{"compound": "Li2ZnGeSe4", "space_group": "#7", "measured": "volume 23.15 Å³/atom (296 K, diffraction)", "method": "r²SCAN", "volume [Å3/atom]": 23.4}
{"compound": "TlNbB2O6", "space_group": "#33", "measured": "volume 13.69 Å³/atom (diffraction)", "method": "r²SCAN", "volume [Å3/atom]": 13.7}
{"compound": "C3H7O5P", "space_group": "P21/c", "measured": "volume 9.56 Å³/atom (296 K, diffraction)", "method": "r²SCAN+rVV10", "volume [Å3/atom]": 8.9}
{"compound": "Ti5CuSb2", "space_group": "#140", "method": "r²SCAN", "volume [Å3/atom]": 17.4}
{"compound": "LiEuLuS3", "space_group": "#12", "method": "r²SCAN", "volume [Å3/atom]": 21.1}
{"compound": "UOsGa5", "space_group": "#123", "method": "r²SCAN", "volume [Å3/atom]": 18.2}
{"compound": "LaSc2Si4", "space_group": "#71", "method": "r²SCAN", "volume [Å3/atom]": 19.6}
{"compound": "Pd6SnTe", "space_group": "P4/mmm", "method": "r²SCAN", "volume [Å3/atom]": 16.4}
{"compound": "ZrVRu2", "space_group": "Fm-3m", "method": "r²SCAN", "volume [Å3/atom]": 15.4}
{"compound": "TiMoGaC", "space_group": "#187", "method": "r²SCAN", "volume [Å3/atom]": 13.3}
{"compound": "MoRh5", "space_group": "#65", "method": "r²SCAN", "volume [Å3/atom]": 14.0}
{"compound": "SrCaRh2In4", "space_group": "#38", "method": "r²SCAN", "volume [Å3/atom]": 23.1}
{"compound": "HfTi2Pt4Sb4", "space_group": "I-42m", "method": "r²SCAN", "volume [Å3/atom]": 21.9}
{"compound": "ThNi2Sn2", "space_group": "P4/nmm", "method": "r²SCAN", "volume [Å3/atom]": 19.7}
{"compound": "PdCu3Al2", "space_group": "#70", "method": "r²SCAN", "volume [Å3/atom]": 12.9}
{"compound": "Na3GaCr2Se6", "space_group": "#12", "method": "r²SCAN", "volume [Å3/atom]": 21.0}